PBE predicts that Pt4MgLi (space group No. 174) ((0001) plane strained biaxially by +2.4%) has a volume of 15.7 Å³/atom.
PBEsol predicts that Zn4Pd3Ag (space group No. 166) (at 4 GPa) has a volume of 14.0 Å³/atom.
SevenNet-0 (machine-learned potential) predicts that Al5Cu2NiRh2 (space group No. 12) (+1.6% uniaxial deformation along [010]) has a volume of 14.2 Å³/atom.
PBEsol predicts that ZnCdGe2O6 (space group R3) (at 10 GPa) has a volume of 10.1 Å³/atom.
PBEsol predicts that Nb3W3Co6Ag (space group Cm) has a volume of 13.3 Å³/atom.
MACE-MPA-0 (machine-learned potential) predicts that CoNiF4 (space group Cmmm) has a volume of 11.9 Å³/atom.
PBEsol gives SnHfSr2O6 (space group No. 87) a volume of 13.3 Å³/atom.
When ZnS (P63mc) is measured, the volume is 19.81 Å³/atom (diffraction). PBE predicts that rock-salt ZnS (space group Fm-3m) has a volume of 16.5 Å³/atom.
PET-MAD-S 1.6 (machine-learned potential) gives Nb2CuAl (space group Pmmm) (+1% biaxial strain in the (001) plane) a volume of 15.8 Å³/atom.
PBEsol gives AgCoSi2 (space group No. 26) a volume of 13.7 Å³/atom.
In experiments on unstrained MnSr2O4 (I4/mmm), the volume is 12.80 Å³/atom (diffraction). PET-OMat-S (machine-learned potential) predicts that MnSr2O4 (space group No. 139) (-1% uniaxial deformation along [110]) has a volume of 13.3 Å³/atom.
optB88-vdW predicts that Sc2Te2ClI (space group No. 156) has a volume of 31.0 Å³/atom.
PBE predicts that Bi2Nb3Sc3 (space group No. 38) (at 2 GPa) has a volume of 20.8 Å³/atom.
In experiments on Ba2YNbO6 (Fm-3m), the volume is 14.99 Å³/atom (diffraction). PBE predicts that double perovskite BYNO has a volume of 15.5 Å³/atom.
PBEsol gives wurtzite SiGe ((0001) plane strained biaxially by +2.4%) a volume of 22.3 Å³/atom.
In the lab, InP (F-43m) shows a volume of 25.41 Å³/atom (diffraction). GFN1-xTB (tight binding) gives indium phosphide (space group No. 187) a volume of 20.8 Å³/atom.
In the lab, unstrained WS2 (P63/mmc) shows a volume of 17.68 Å³/atom (diffraction). PBE+D3(BJ) gives tungsten disulfide (space group No. 194) (-1.5% uniaxial deformation along [1-100]) a volume of 17.2 Å³/atom.
PBE+U gives Mn2V2O5F7 (space group No. 5) a volume of 12.8 Å³/atom.
Experiment gives PbTiO3 (P4mm) a volume of 12.62 Å³/atom (298 K, diffraction). LDA predicts that cubic perovskite lead titanate (Pm-3m starting model) has a volume of 11.7 Å³/atom.
LDA gives Ga2InAs3 (space group No. 156) a volume of 23.8 Å³/atom.
PBEsol predicts that Ni4CoSi10 (space group No. 139) has a volume of 12.9 Å³/atom.
PBEsol gives CaMg4Sc (space group R3m) a volume of 25.1 Å³/atom.
PBE+D3(BJ) gives epsilon-InSe (space group P-6m2) a volume of 29.3 Å³/atom.
r²SCAN gives Nb6SiC2N3 (space group No. 38) (+0.8% uniaxial deformation along [001]) a volume of 12.2 Å³/atom.
PBE+D3(BJ) gives Mo4Se4TeS3 (space group Cm) a volume of 19.4 Å³/atom.
GFN1-xTB (tight binding) predicts that SnSiGe2 (space group No. 115) has a volume of 25.2 Å³/atom.
LDA predicts that MoW (space group No. 65) has a volume of 15.2 Å³/atom.
SevenNet-l3i5 (machine-learned potential) gives LaYO3 (space group No. 156) a volume of 15.3 Å³/atom.
PBEsol gives Ti5CN4 (space group No. 12) ((001) plane strained biaxially by -1%) a volume of 9.3 Å³/atom.
Measurements on unstrained Zn2Mg (P63/mmc) find a volume of 16.23 Å³/atom (diffraction). PET-OMAD-S (machine-learned potential) gives C15 Zn2Mg ((001) plane strained biaxially by -3%) a volume of 15.5 Å³/atom.
r²SCAN predicts that WTa (space group No. 65) has a volume of 16.8 Å³/atom.
PBE+U gives Mo2FeCu2O8 (space group No. 2) a volume of 11.5 Å³/atom.